Within r²SCAN+rVV10, Nb6Mo4CoRu (I4/mmm) is found to have a calculated band gap of 0.00 eV.
Fe6Co2NiSi3 (Imm2) was studied in HSE12, where its net magnetic moment equals 1.67 μB/atom.
α-cristobalite GeO2 (P41212) (+3% biaxial strain in the (110) plane) was studied in GGA-PBEsol, where its volume equals 15.5 Å³/atom. In experiments on unstrained GeO2 (P42/mnm), the volume is 9.22 Å³/atom (diffraction).
MgRuPdIn (F-43m) (-2.4% biaxial strain in the (111) plane) was studied in PET-OMAD-S (machine-learned potential), where its lowest optical phonon at the zone centre (negative if imaginary) equals 153.6 cm⁻¹.
ScAgGa (Cmcm) was studied in HISS, where its volume equals 18.6 Å³/atom.
Ra2LaSbO6 (R-3) (-1.5% uniaxial strain along [11-20]) was studied in GGA-PBEsol, where its lattice constant a equals 6.148 Å, its lattice constant c equals 15.11 Å, its density equals 8.225 g/cm³, its mean distance to the nearest neighbour equals 2.221 Å, its shortest distance from Ra to its first shell of neighbours equals 2.921 Å and its longest distance from Ra to its first shell of neighbours equals 3.236 Å.
Ni2Cu2Al (I4/mmm) was studied in GGA-PBEsol, where its bulk modulus equals 181 GPa.
chalcopyrite ZnSnP2 was studied in vdW-DF3-opt1, where its calculated smallest direct gap equals 0.692 eV. In experiments on it, the band gap is 1.45 eV (298 K).